Computed values

1. HfSc₂Se₄ in P2/m: r²SCAN+rVV10 magnetic moment per atom 0.0 μ_B/atom
2. BaZn2Si2 in I4/mmm: phonons alone in r²SCAN, at 300 K electron λ_mfp (300 K, r2SCAN) 12.5 nm
3. yttrium dicarbide in C2/m: DFT (r2SCAN) formation energy from the elements -0.4 eV atom⁻¹ [observed: YC2 (I4/mmm): formation enthalpy = -98.01 kJ/mol, or -0.3386 eV/atom (High-temperature mass spectrometry of De Maria et al.)]
4. TiPN₃ in Cc: DFT (r2SCAN) ε_∞ (r2SCAN) 6.31
5. Sc₂YB₂N₃ in Cmmm: DFT-PBEsol magnetic moment per atom 0.0 μ_B/atom
6. Zr7TiO16 in P1: DFT (r2SCAN) magnetic moment per atom 0.0 μ_B/atom
7. Tl₅Cs₃ in Cmcm: r²SCAN+rVV10 formation energy from the elements -0.1 eV atom⁻¹
8. CsTaWO6 in R3m: DFT (r2SCAN) magnetic moment per atom 0.0 μ_B/atom
9. Zn₄RbAs₂P in P4/mmm: DFT (r2SCAN) V/N 22 Å³/atom
10. CsScSn2O6 in P2/m: r²SCAN+rVV10 V/N 17 Å³/atom
11. Sr3Al2Ge4 in C2/m: DFT (r2SCAN) localized surface plasmon resonance quality factor −ε_1/ε_2 at 532 nm 0.00, reflectance (532 nm) 49 %, T_vis (daylight, 10 nm thick film) 21 %, polarised reflectance contrast ΔR at 532 nm 6 points
12. HgPbS₂ in P3m1: HSE06+D3 V/N 26 Å³/atom
13. Mn2SeS in R-3m: DFT (r2SCAN) maximum eigenvalue of the hole effective-mass tensor 0.79 mₑ, splitting between the top two valence bands at the VBM 0.00 eV, minimum energy separation to the next conduction band for states near the CBM 0.60 eV, smallest energy separation to the next band among states near the valence band maximum 0.00 eV
14. CsZnSb(SO4)3 in P63: DFT (r2SCAN) decomposition energy (negative if stable) 55 meV/atom
15. kesterite copper cadmium germanium sulfide: DFT (r2SCAN) mass per unit volume 4.61 g cm⁻³, decomposition energy (negative if stable) 14 meV/atom, cohesion energy 3.56 eV atom⁻¹ [observed: Cu2CdGeS4 (orthorhombic, Pmn21): density = 4.6 g/cm³ (calculated from X-ray cell)]
16. ordered W₀.₅Mo₀.₅SeS in P6̄m2: r²SCAN+D4 electron band mass 0.63 mₑ